fersmite (CaNb2O6) was studied in DFT-r2SCAN, where its lattice constant a equals 15.02 Å, its lattice constant b equals 5.783 Å, its lattice constant c equals 5.223 Å, its density equals 4.712 g/cm³ and its mean distance to the nearest neighbour equals 1.913 Å. Experimentally, it has a = 14.981, b = 5.749, c = 5.224 Å (powder, X-ray diffraction, on the paper's own axes) and a density of 4.78 g/cm³ (orthorhombic, single crystal, X-ray density, X-ray diffraction). Within DFT-PBEsol, HfCrAl6 (P4/mmm) (parallel spin alignment) is found to have a lattice constant a of 3.848 Å, a lattice constant c of 8.398 Å, a density of 5.239 g/cm³ and a mean distance to the nearest neighbour of 2.721 Å. Within DFT-r2SCAN, Ni2Cu7Sn3 (P3m1) (under 20 GPa) is found to have a lattice constant a of 4.102 Å, a lattice constant c of 10.10 Å, a density of 10.36 g/cm³, a mean distance to the nearest neighbour of 2.493 Å, a shortest distance from Sn to its first shell of neighbours of 2.478 Å and a longest distance from Sn to its first shell of neighbours of 2.964 Å. C10H12N2 (P21/c) (under 1.5 GPa) was studied in r2SCAN+D3(BJ), where its lattice constant a equals 4.854 Å, its lattice constant b equals 6.940 Å, its lattice constant c equals 11.01 Å, its density equals 1.442 g/cm³, its mean distance to the nearest neighbour equals 1.094 Å and its shortest distance from H to its first shell of neighbours equals 1.013 Å. Within r2SCAN+rVV10, In2ZrSe3 (P21/m) (-1.2% biaxial strain parallel to (010)) is found to have a lattice constant a of 8.055 Å, a lattice constant b of 3.877 Å, a lattice constant c of 10.32 Å, a density of 5.802 g/cm³, a mean distance to the nearest neighbour of 2.772 Å and a shortest distance from In to its first shell of neighbours of 2.933 Å. Al2B5N4As3 (Imm2) was studied in r2SCAN+rVV10, where its lattice constant a equals 2.619 Å, its lattice constant b equals 2.909 Å, its lattice constant c equals 43.56 Å, its density equals 3.891 g/cm³ and its mean distance to the nearest neighbour equals 1.735 Å. TaSe2 (P-6m2) (+4.5% biaxial strain parallel to (0001)) was studied in r2SCAN+D3(BJ), where its lattice constant a equals 3.607 Å, its lattice constant c equals 25.09 Å, its density equals 7.963 g/cm³, its mean distance to the nearest neighbour equals 2.633 Å, its shortest distance from Se to its first shell of neighbours equals 2.630 Å and its longest distance from Se to its first shell of neighbours equals 2.636 Å. In the lab, unstrained TaSe2 (4H(a), P-6m2) shows a = 3.43, c = 25.55 Å. In the lab, unstrained TaSe2 (4Ha, P-6m2) shows a density of 8.665 g/cm³. Within DFT-PBEsol, Mn2Fe2Ni3 (R3m) (under 10 GPa) is found to have a lattice constant a of 2.403 Å, a lattice constant c of 41.66 Å, a density of 9.512 g/cm³, a mean distance to the nearest neighbour of 2.388 Å, a shortest distance from Fe to its first shell of neighbours of 2.352 Å and a longest distance from Fe to its first shell of neighbours of 2.429 Å. LuNiGa5 (P4/mmm) (+1.5% biaxial strain in the (001) plane) was studied in DFT-r2SCAN, where its lattice constant a equals 4.250 Å, its lattice constant c equals 6.555 Å, its density equals 8.168 g/cm³, its mean distance to the nearest neighbour equals 2.606 Å, its shortest distance from Ni to its first shell of neighbours equals 2.484 Å and its longest distance from Ni to its first shell of neighbours equals 2.484 Å. double perovskite LiLa2NbO6 (+1.2% biaxial strain parallel to (001)) was studied in DFT-HSE06, where its lattice constant a equals 5.667 Å, its lattice constant b equals 5.861 Å, its lattice constant c equals 9.640 Å, its density equals 6.045 g/cm³, its mean distance to the nearest neighbour equals 2.077 Å and its shortest distance from La to its first shell of neighbours equals 2.395 Å. In experiments on LiLa2NbO6 (P21/c), a = 5.603, b = 5.763 Å (3.5 K, neutron powder diffraction, on the paper's own axes). Within DFT-r2SCAN, Ti3VO8 (C222) (-0.75% biaxial strain parallel to (100)) is found to have a lattice constant a of 5.391 Å, a lattice constant b of 9.412 Å, a lattice constant c of 5.301 Å, a density of 3.982 g/cm³, a mean distance to the nearest neighbour of 1.923 Å and a longest distance from O to its first shell of neighbours of 1.981 Å. Within DFT-HSE06, InGa6As7 (R3m) (-1.6% biaxial strain in the (0001) plane) is found to have a lattice constant a of 3.989 Å, a lattice constant c of 70.13 Å, a density of 5.451 g/cm³, a mean distance to the nearest neighbour of 2.453 Å, a shortest distance from As to its first shell of neighbours of 2.441 Å and a longest distance from As to its first shell of neighbours of 2.627 Å. Within DFT-r2SCAN, Nb2BiS6 (C2/m) (-1% biaxial strain parallel to (001)) is found to have a lattice constant a of 11.49 Å, a lattice constant b of 4.778 Å, a lattice constant c of 8.432 Å, a density of 4.647 g/cm³, a mean distance to the nearest neighbour of 2.450 Å and a shortest distance from Nb to its first shell of neighbours of 2.394 Å. C5H8Te3 (C2/c) (under 2 GPa) was studied in HSE06+D3, where its lattice constant a equals 11.21 Å, its lattice constant b equals 8.300 Å, its lattice constant c equals 9.317 Å, its density equals 3.562 g/cm³, its mean distance to the nearest neighbour equals 1.325 Å and its shortest distance from Te to its first shell of neighbours equals 2.008 Å. C3H9In (P42/n) (under 1.5 GPa) was studied in rVV10, where its lattice constant a equals 12.50 Å, its lattice constant c equals 5.943 Å, its density equals 2.287 g/cm³, its mean distance to the nearest neighbour equals 1.179 Å, its shortest distance from H to its first shell of neighbours equals 1.092 Å and its longest distance from H to its first shell of neighbours equals 1.098 Å. Experimentally, C3H9In (P42/n) at ambient pressure has a = 13.045, c = 6.278 Å (100 K, diffraction). Within DFT-HSE06, Ca3PbSe4 (P4/mmm) is found to have a lattice constant a of 4.252 Å, a lattice constant c of 12.03 Å, a density of 4.913 g/cm³ and a mean distance to the nearest neighbour of 2.978 Å. Within DFT-r2SCAN, Cu2O (Imma) is found to have a lattice constant a of 6.621 Å, a lattice constant b of 7.476 Å, a lattice constant c of 3.151 Å, a density of 6.093 g/cm³ and a mean distance to the nearest neighbour of 1.862 Å. Experiment gives Cu2O (cuprite, Pn-3m) a density of 5.9 g/cm³. Within DFT-PBEsol, Fe5CoPd2Ni2 (P4/mmm) is found to have a lattice constant a of 2.596 Å, a lattice constant c of 17.48 Å, a density of 9.417 g/cm³, a mean distance to the nearest neighbour of 2.502 Å, a shortest distance from Fe to its first shell of neighbours of 2.436 Å and a longest distance from Fe to its first shell of neighbours of 2.647 Å. Within DFT-r2SCAN, TiNbSi4 (C2/m) (-1.5% biaxial strain parallel to (001)) is found to have a lattice constant a of 13.61 Å, a lattice constant b of 3.476 Å, a lattice constant c of 7.241 Å, a density of 4.907 g/cm³, a mean distance to the nearest neighbour of 2.485 Å and a shortest distance from Ti to its first shell of neighbours of 2.575 Å. Within DFT-PBEsol, Ni2AgCu5 (C2/m) (-2% biaxial strain parallel to (010)) is found to have a lattice constant a of 16.37 Å, a lattice constant b of 2.621 Å, a lattice constant c of 4.313 Å, a density of 9.774 g/cm³, a mean distance to the nearest neighbour of 2.455 Å and a shortest distance from Cu to its first shell of neighbours of 2.424 Å. Within DFT-r2SCAN, K2TiN2 (P-3m1) (+1.2% biaxial strain parallel to (0001)) is found to have a lattice constant a of 3.213 Å, a lattice constant c of 10.56 Å, a density of 2.709 g/cm³, a mean distance to the nearest neighbour of 2.323 Å, a shortest distance from K to its first shell of neighbours of 2.610 Å and a longest distance from K to its first shell of neighbours of 2.610 Å. Within DFT-r2SCAN, VRh (Cmmm) is found to have a lattice constant a of 5.738 Å, a lattice constant b of 6.701 Å, a lattice constant c of 2.794 Å, a density of 9.511 g/cm³, a mean distance to the nearest neighbour of 2.486 Å and a shortest distance from Rh to its first shell of neighbours of 2.633 Å. Within DFT-r2SCAN, ScPt5In2 (I4/mmm) (+1.5% biaxial strain in the (001) plane) is found to have a lattice constant a of 4.200 Å, a lattice constant c of 15.36 Å, a density of 15.32 g/cm³, a mean distance to the nearest neighbour of 2.813 Å, a shortest distance from In to its first shell of neighbours of 2.802 Å and a longest distance from In to its first shell of neighbours of 2.973 Å. Within DFT-HSE06, MgZn3SeTe3 (Amm2) is found to have a lattice constant a of 4.320 Å, a lattice constant b of 8.650 Å, a lattice constant c of 12.25 Å, a density of 4.950 g/cm³ and a mean distance to the nearest neighbour of 2.610 Å.